compound; space group; system; theory; bulk modulus B [GPa]; experimental value
NaCl-type SrSe; -; uniaxial [001] strain of -0.75%; PBEsol; 47; SrSe (Fm-3m): bulk modulus 45 GPa (powder, high-pressure X-ray diffraction)
frankdicksonite (BaF2); -; -; LDA; 72; bulk modulus 58.06 GPa (298 K, ultrasonic)
layered LiRhO2; R-3m; -0.8% uniaxial strain along [11-20]; PBEsol; 132; -
Li4H3I; Pm-3m; -; PBEsol; 26; -
delafossite CuAlO2; R-3m; -; PBEsol; 182; bulk modulus 200 GPa (high-pressure X-ray diffraction)
wurtzite MgO; P63mc; -; PET-OMAD-S (machine-learned potential); 115; MgO (periclase, Fm-3m): bulk modulus 162.8 GPa (298 K, adiabatic, Voigt-Reuss-Hill average)
SiSn; P-6m2, no. 187; -; PBEsol; 61; -
marcasite-type FeP2; Pnnm, no. 58; -; PET-OMAD-S (machine-learned potential); 183; -
ZrVC; R3m, no. 160; -; PBEsol; 167; -
TiNbAlC; P-6m2, no. 187; -; PBEsol; 169; TiNbAlC (alloy, P63/mmc): bulk modulus 183 GPa (synchrotron XRD in diamond anvil cell)
AlTiC2; R-3m, no. 166; -; PBEsol; 228; -
TaVN2; P-6m2, no. 187; -; SevenNet-l3i5 (machine-learned potential); 334; -